Simulation summary

Formula	Space group	Case	Theory	Remark	Result	experimental value
HgMg3Se3Te	P3m1	-	PBEsol	-	formation enthalpy -0.9 eV atom⁻¹	-
TiNbGa₂As₂	#99	-	PBEsol	-	incompressibility 130 GPa	-
Au₃Zn	#187	-	optB86b-vdW	without LO-TO splitting	highest Γ-point phonon frequency 203 cm⁻¹	-
AgAu2Al	Cm	on the lattice of MgAu2Al	r²SCAN	-	N(E) within ~0.2 eV of EF 0.290 states/eV per atom; Fermi-surface average of vF 10.32 10⁵ m/s; unscreened plasma energy averaged over polarisation directions 7.559 eV; product of resistivity and electron mean free path, averaged over directions 9.890 10⁻¹⁶ Ω m²	-
ZrTiMo₂S₈	#8	-	LDA	doubtful: it includes the strain energy of another functional's geometry	formation enthalpy -1.2 eV atom⁻¹	-
Hf₂PtSeS₃Te₂	#8	-	r2SCAN+D3(BJ)	-	volumetric mass density 7.492 g/cm3; mean nearest-neighbor separation 2.552 Å; lattice parameter a 18.66 Å; unit-cell edge length b 3.737 Å; unit-cell parameter c 6.257 Å; β (conventional cell) 93.23 °	-
ZnGa2SiAs4	I-42m	+2% biaxial strain in the (100) plane	HSE06	-	lowest ω_opt(Γ) (< 0 if imaginary) 82.18 cm⁻¹	-
KLaS₂	#166	+3% uniaxial strain along [1-100]	r²SCAN	-	static dielectric constant ε0 12	-
AlInGa2S4Se2	P1	-	HSE06	-	lowest ω_opt(Γ) (< 0 if imaginary) 45.03 cm⁻¹	-
RbMgSbI6	P312	at 2 GPa	PET-OMAD-S (machine-learned potential)	-	volume per atom 39 A^3/atom	-
LT-TiPtGe	-	+2% uniaxial strain along [111], other dimensions held	rMS-RPBEl	-	E_strained − E_unstrained 5.995 meV/atom; uniaxial normal stress (compression negative) 5.675 GPa	-
Ta	Im-3m	-	LDA	-	N(E) within ~0.2 eV of EF 1.297 states/eV per atom; Fermi-surface average of vF 6.275 10⁵ m/s; unscreened plasma energy averaged over polarisation directions 9.459 eV; product of resistivity and electron mean free path, averaged over directions 3.971 10⁻¹⁶ Ω m²	plasma energy = 7.2 eV (295 K, Drude fit)